Simulation summary

crystal  space group  system  lab value  theory  remark  calculated direct band gap [eV]
orthorhombic BTO  -  (001) biaxial strain, ε = -1.6%  unstrained BaTiO3 (tetragonal, P4mm): smallest direct gap = 3.05 eV (single crystal, 298 K, from k^2 extrapolation, optical absorption edge)  DFT-HSE06  -  3.746
SnZnTe₂  -  2D form, in-plane εxx = εyy = +3%  -  DFT-PBE  -  1.145
germanium carbide  #194  -  -  DFT (LDA)  -  1.357
Zn₃SiO₅  #160  -  -  DFT-PBE  -  1.366
vacancy-ordered double perovskite rubidium hexabromostannate  #225  -  -  DFT (LDA)  -  0.441
Al₂InGaO₆  #164  +1.6% biaxial strain parallel to (0001), zero out-of-plane strain  -  DFT (LDA)  -  2.255
KLiO₈Cl₂  #166  at 5 GPa  -  PBE0@PBE  -  9.121
B1 barium selenide  -  -  smallest direct gap = 3.66 eV (NaCl type, single crystal, 2 K, direct gap at X point)  HSE06@PBE  -  2.971
In₇GaTe₄Se₄  #6  uniaxial strain ∥ [100]: -1%  -  PBE0@PBE  doubtful: a single step from semilocal orbitals may not be sound here  1.352
ordered Hf₀.₂₅Zr₀.₇₅S₂  #121  at 0.5 GPa  -  GFN1-xTB (tight binding)  -  0.680
Mg6WSeO12  R-3  -  -  HSE06@PBE  -  4.792
LiYPCl  #160  (0001) biaxial strain, ε = +2.25%  -  HSE06@PBE  -  3.291
Ga₃AlPSb₃  #8  -  -  DFT-r2SCAN  -  0.287
ScGe₂SbTe₅  #156  +1.5% biaxial strain parallel to (0001), zero out-of-plane strain  -  HSE03  -  0.647
zinc-blende gallium(III) nitride  -  (001) biaxial strain, ε = +1%  unstrained GaN (β, F-43m): band gap = 3.23 eV (300 K, direct)  GW (G₀W₀@LDA)  -  2.901
W₂Mo₂SSe₇  #156  (0001) biaxial strain, ε = -1%  -  PBE0@PBE  -  2.676
Cd₃HgS₂Se₂  #156  -  -  DFT-HSE06  -  0.938
BaMgTe₂O₇  #40  uniaxial strain ∥ [100]: -3%  -  HSE06@PBE  -  3.885
NaYZr₂O₆  #225  -  -  revPBE  -  2.500
Hf4Sn2SiGeO16  P-4m2  +1.6% uniaxial strain along [110]  -  DFT-r2SCAN  -  3.962
ordered Sn₀.₇₅Si₀.₂₅O₂  #10  at 5 GPa  -  HSE06@PBE  -  3.569
MnIn2O4  Fd-3m  +1.5% biaxial strain in the (001) plane, other dimensions held  -  AM05+U  -  1.020
o-hafnia  #29  -  HfO2 (phase not stated): smallest direct gap = 5.9 eV  PBE0@PBE  -  7.255
ordered Al₀.₂₅In₀.₇₅N  #8  -  -  DFT-r2SCAN  -  0.747
ScGa2AlO6  Cm  -  -  DFT-HSE06  -  5.151
ZrSn₂S₃Se₃  -  2D form  -  DFT-PBEsol  -  0.884
hafnium disulphide  #205  -  -  HSE03  -  1.323
SnPtS₄  #164  -  -  rev-vdW-DF2  -  1.287
half-Heusler HfNiSi  -  -  -  DFT-r2SCAN  -  1.436
ordered Mg₀.₈Zn₀.₂O  #87  (001) biaxial strain, ε = +2%  -  HSE06@PBE  -  5.320
MgCd₂ZnTe₄  #82  (001) biaxial strain, ε = -0.5%  -  HSE06@PBE  -  1.821
boron phosphide  #194  -  BP (F-43m): smallest direct gap = 4.25 eV (film, photo- and electroreflectance)  DFT-HSE06  -  0.526